{"compound": "SrLaInO₄", "space_group": "No. 107", "method": "GW (G0W0@PBE)", "calculated min. direct gap [eV]": 5.167}
{"compound": "TaNbO₅", "space_group": "No. 10", "system": "+1.5% biaxial strain in the (001) plane", "method": "HSE06@PBE", "calculated min. direct gap [eV]": 4.245}
{"compound": "HfZr₃S₈", "space_group": "No. 215", "method": "DFT-PBEsol", "calculated min. direct gap [eV]": 0.844}
{"compound": "ZnIn₂O₄ (zinc indate)", "space_group": "No. 62", "method": "HSE06@PBE", "calculated min. direct gap [eV]": 2.137}
{"compound": "Ga₂PAs", "space_group": "No. 156", "system": "+0.8% uniaxial strain along [0001]", "experiment": "GaP0.5As0.5 (alloy, F-43m): smallest direct gap 2.04 eV (polycrystal, 1e+17 carriers per cm³, 300 K, electroreflectance)", "method": "DFT (LDA)", "calculated min. direct gap [eV]": 0.711}
{"compound": "In₂GaAlN₄", "space_group": "No. 8", "method": "DFT-r2SCAN", "calculated min. direct gap [eV]": 1.119}
{"compound": "ZrO₂ (zirconium oxide)", "space_group": "No. 137", "system": "+3% biaxial strain in the (001) plane, other dimensions held", "experiment": "ZrO2 (tetragonal, P42/nmc): smallest direct gap 5.87 eV (film, nanostructure, 5 nm layers in Al2O3 nanolaminate, Al2O3 absorption subtracted, optical transmission and reflection)", "method": "PBE0@PBE", "calculated min. direct gap [eV]": 6.408}
{"compound": "Pb₂Zn₂S₃Se", "space_group": "No. 156", "method": "HSE06@PBE", "calculated min. direct gap [eV]": 1.912}
{"compound": "Cd₃Sn₃SSe₅", "space_group": "No. 156", "method": "HSEsol", "calculated min. direct gap [eV]": 1.407}
{"compound": "spinel CdY2Se4", "space_group": "Fd-3m", "system": "+2.25% shear strain between [110] and [001]", "method": "HSE06@PBE", "calculated min. direct gap [eV]": 1.434}
{"compound": "Cs₃VO₄ (cesium orthovanadate)", "space_group": "No. 121", "method": "revPBE", "calculated min. direct gap [eV]": 3.541}
{"compound": "CaMgF₄", "space_group": "No. 123", "system": "+1% biaxial strain in the (100) plane", "method": "DFT-PBE", "calculated min. direct gap [eV]": 6.212}
{"compound": "AlAs (aluminum arsenide)", "system": "-4.5% biaxial strain in the (110) plane", "experiment": "unstrained AlAs (F-43m): smallest direct gap 3.0 eV (298 K)", "method": "DFT-r2SCAN", "calculated min. direct gap [eV]": 2.527}
{"compound": "InAl₂As₃", "space_group": "No. 44", "method": "GW (G0W0@PBEsol)", "calculated min. direct gap [eV]": 1.611}
{"compound": "monoclinic strontium zinc tungstate", "system": "-1% biaxial strain in the (001) plane", "method": "DFT-PBE", "calculated min. direct gap [eV]": 3.170}
{"compound": "Cs₂SnBr₂I₄", "space_group": "No. 44", "system": "+1.6% uniaxial strain along [001]", "experiment": "Cs2SnBr2I4 (alloy, Fm-3m): optical gap 1.4 eV (film, UV-vis-NIR absorption edge)", "method": "PW91", "calculated min. direct gap [eV]": 0.486}
{"compound": "Al4AsPSb2", "space_group": "Pm", "method": "DFT-HSE06", "calculated min. direct gap [eV]": 1.393}
{"compound": "ZrSnO₄", "space_group": "No. 164", "system": "-0.75% biaxial strain in the (0001) plane", "method": "HSE06@PBE", "calculated min. direct gap [eV]": 3.889}
{"compound": "hexagonal yttrium(III) oxide", "space_group": "No. 164", "system": "-2% biaxial strain in the (10-10) plane", "experiment": "unstrained Y2O3 (cubic bixbyite, Ia-3): optical gap 5.71 eV (powder, diffuse reflectance)", "method": "HSE06@PBE", "calculated min. direct gap [eV]": 6.466}
{"compound": "Sn3CdO4", "space_group": "C2/m", "method": "PBE0", "calculated min. direct gap [eV]": 2.648}
{"compound": "AgCuCl₂", "space_group": "No. 156", "method": "GW (G0W0@PBE)", "calculated min. direct gap [eV]": 1.141}
{"compound": "GaTaAs₂Br₂", "space_group": "No. 6", "system": "at 1 GPa", "method": "HSE06@PBE", "calculated min. direct gap [eV]": 1.117}
{"compound": "Cd4SSe2Te", "space_group": "Cm", "method": "HSE03", "calculated min. direct gap [eV]": 1.134}
{"compound": "AlNbO₄ (aluminium niobate)", "space_group": "No. 65", "method": "HSE06@PBE", "calculated min. direct gap [eV]": 3.445}